K₂NbRuO₆ [Fm3̄m] was studied in TM, where its cell volume per atom equals 12 Å^3/atom. Within r²SCAN, Hf4N [Pm-3m] is found to have a cell volume per atom of 18 Å^3/atom. HfPdGa [P6̄m2] was studied in SCAN+rVV10, where its cell volume per atom equals 16 Å^3/atom. Experiment gives HfPdGa (P-62c) a volume of 16.99 Å³/atom (293 K, diffraction). Within PBEsol, ScCo₄Zn [F4̄3m] is found to have a cell volume per atom of 12 Å^3/atom.